At the PBE level, V_O× (next to 2 Ge and 1 Si) in orthorhombic ordered Ge₀.₅Si₀.₅O₂ (space group Cmmm, #65) (24-atom cell, μi = μi(pure element)) (remark: doubtful: it includes the strain energy of another functional's geometry) shows a formation energy of 4.38 eV.

At the PBEsol level, hexagonal ordered CaCl₁.₅Br₀.₅ (11-20) (space group P-6m2, #187) (slab thickness = 11.8 Å) shows a mean distance to the nearest neighbour of 2.640 Å, a distance between the film's outermost nuclei of 10.92 Å and a shortest distance between two atoms of 2.546 Å.

At the PBE level, the (100) surface of PbSi2Ge3 (space group I-4m2) (8.2 Å film) shows a density of states within about 0.2 eV of the Fermi level of 0.358 states/eV per atom.

According to HSE06@PBE, MgZnO2 (space group Cmmm) has a theoretical band gap of 3.66 eV. Measurements on Mg0.5Zn0.5O (alloy) find a band gap of 4.5 eV (film, metastable solid solution).

According to AM05, Ge substituting for Si in diamond cubic Si (space group Fd-3m) (1 in 54) has a theoretical widest gap near the Fermi level of 0.490 eV and a theoretical gap between filled and empty levels of 0.490 eV. Measurements on undoped Si (cubic, Fd-3m) find a band gap of 1.12 eV (298 K).

At the HSEsol level, a sheet of SnBiSbTe4 (space group R3m) (2 layers) (remark: doubtful) shows an ionization potential of 5.05 eV.

According to PBE, cubic stannic sulfide (001) (space group Fd-3m, #227) (slab thickness = 5.3 Å) has an electron affinity of 4.77 eV. Measurements on SnS2 (2H polytype, hexagonal layered, P-3m1) find an electron affinity of 4.16 eV (single crystal, (001) face, 300 K, IPES and XPS secondary electron cut-off).

At the r²SCAN+SOC level, Li_Cu in LTO lanthanum copper oxide (sublattice concentration 1/4) shows a density of states within about 0.4 eV of the Fermi level of 0.100 states/eV per atom.

At the PBE level, a slab model of the (0001) surface of Co2 Fe1 (≈12-Å-thick layer, film plane {111} in the underlying cubic frame, outermost Co exchanged for Mn) (remark: doubtful) shows a theoretical band gap of 0.00 eV.

At the r2SCAN level, chalcopyrite copper gallium ditelluride (110) (space group I-42d, #122) (slab thickness = 6.5 Å) shows an ionization potential of 5.12 eV.

At the HSEsol level, diamond-cubic Ge (space group Fd-3m) shows a theoretical band gap of 0.26 eV.

At the PBE level, rock salt manganous oxide (110) (slab thickness = 9.4 Å) (remark: not the ground state) shows a mean distance to the nearest neighbour of 2.132 Å, a distance between the film's outermost nuclei of 7.664 Å and a shortest distance between two atoms of 2.043 Å.

According to EAM (force field), Ti3Mo3Co7 (space group R3m) has an elastic constant C44 of 47.04 GPa and a Poisson's ratio (Hill average) of 0.326.

At the LDA level, trigonal Al2 Ga1 Sb3 (11-20) (space group P3m1, #156) (slab thickness = 6.6 Å) (remark: doubtful: it includes the strain energy of another functional's geometry) shows a surface energy of 0.73 J/m2.

According to PBEsol, rhombohedral Au1 Ge2 Pt1 Zn2 (space group R3m, #160) has a lattice constant a of 4.208 Å and a lattice constant c of 21.02 Å.

According to WC, rhombohedral gallium sesquiselenide (0001) (space group R-3c, #167) (slab thickness = 8.8 Å) has an ionization potential of 5.97 eV.